Calculated properties

At the DFT (PBEsol) level, TiWO5 (space group I4mm, #107) (on the lattice of SnWO5) shows a calculated band gap of 0.66 eV. According to DFT-LDA, a two-dimensional crystal of ordered WS1.5Se0.5 (+4% biaxial strain in its plane) has a calculated band gap of 0.82 eV. Measurements on WS2 (P63/mmc) find a band gap of 1.4 eV (2H, bulk, indirect). At the vdW-DF-cx level, 2H-WS2 (space group P63/mmc) shows a calculated band gap of 0.90 eV. As measured, unstrained SnSe (orthorhombic distorted rock salt) has a band gap of 0.9 eV (300 K, indirect). According to PBEsol+SOC, tin(II) selenide (space group Fm-3m, #225) (on the lattice of GeSe) has a calculated band gap of 0.00 eV. As measured, TeO3 (VF3-type rhombohedral (phase I, beta-TeO3), R-3c) at ambient pressure has a band gap of 3.25 eV (powder). According to PBE+D3(BJ), β-tellurium trioxide (at 15 GPa) has a calculated band gap of 0.62 eV. In experiments on unstrained Se (hexagonal selenium, P3121), the band gap is 1.8 eV (quoted experimental value). At the rVV10 level, trigonal selenium (-2.25% uniaxial strain along [11-20]) shows a calculated band gap of 0.50 eV. At the HSE06 hybrid DFT level, Pd8PI (space group P-4) shows a calculated band gap of 0.00 eV. At the HSEsol level, LaCuTi2O6 (space group P4/mmm, #123) shows a calculated band gap of 2.95 eV.